DFT results

ScAlCr2S6 in R3, rhombohedral / r²SCAN / bulk modulus: 98 GPa
Eu2Tc2O7 in Fd-3m / r²SCAN / volume: 13 Å³ per atom
RhSi3P3 in P1, triclinic / r²SCAN / hole mass (at 22° from [110]): 0.12 m_e / hole mass (at 24° from the normal to the ab plane): 0.52 m_e / hole mass (at 17° from [1−1−1]): 4.1 m_e
Co2NiPt3 in Cmmm, orthorhombic / r²SCAN / nearest neighbours (Ni–Pt): 2.63 Å / nearest neighbours (Co–Pt): 2.64 Å
CoIrZnGe in F-43m, cubic / HSE06 / computed band gap: 0.0 eV
Y4GeAs3 in Pm-3m / r²SCAN / absorption of a small sphere in water (400 to 700 nm): 15 μm²/μm³ / absorption of a small sphere in water (700 to 1350 nm): 11 μm²/μm³
FrPuSbO6 in C2/m / HSE06 / computed band gap: 1.9 eV
La3Ga5SnO14 in P321 / r²SCAN / field gradient Vzz (La): -8.56 ×10²¹ V/m² / field gradient's asymmetry (La): 0.67 / quadrupole coupling size (La): 42.7 MHz / highest NQR line (La): 8.71 MHz / field gradient Vzz (Sn): -4.55 ×10²¹ V/m² / field gradient's asymmetry (Sn): 0.00
LaCuAu3 in Cmcm, orthorhombic / r²SCAN / unscreened plasma energy of free electrons: 4.30 eV / least unscreened plasma energy over polarisations: 4.13 eV / lowest plasmon: 10.15 eV / plasmonic quality −ε1/ε2 at 633 nm: 0.32 / sunlight absorbed by an opaque piece: 38 % / daylight through a 10 nm film: 34 %
Sr2Ca5Sn3N2 in Cmmm, orthorhombic / r²SCAN / wavelength (dip in reflectance): 650 nm / reflectance (dip in reflectance): 35 %
PbPaUS6 in P-31c, trigonal / r2SCAN+rVV10 / mean Bader charge (Pb): 1.21 e / mean Bader charge (Pa): 2.36 e / mean Bader charge (U): 2.19 e / mean Bader charge (S): -0.96 e
Sn3O2F2 in Pnma, orthorhombic / r2SCAN+rVV10 / electron mass (along b): 0.99 m_e / electron mass (along c): 1.3 m_e / electron mass (along a): 2.0 m_e
Cs2Pb(TeO3)2 in R-3m, rhombohedral / r²SCAN / computed band gap: 3.2 eV
La2NTe in P4/nmm, tetragonal / r2SCAN+rVV10 / field gradient Vzz (N): -1.17 ×10²¹ V/m² / field gradient's asymmetry (N): 0.00 / quadrupole coupling size (N): 0.578 MHz / highest NQR line (N): 0.433 MHz / field gradient Vzz (Te): -1.11 ×10²¹ V/m² / field gradient's asymmetry (Te): 0.00
alpha-BiB3O6 in C2, monoclinic / HSE06 / computed band gap: 5.3 eV; vs expt.: band gap 4.55 eV (single crystal)
FeVO4-I / r2SCAN+U / bulk over shear modulus: 2.24 / longitudinal sound speed: 6.53 km/s / transverse sound speed: 3.46 km/s / mean sound speed: 3.86 km/s / Debye temperature: 489 K / minimum lattice thermal conductivity: 1.4 W/(m K)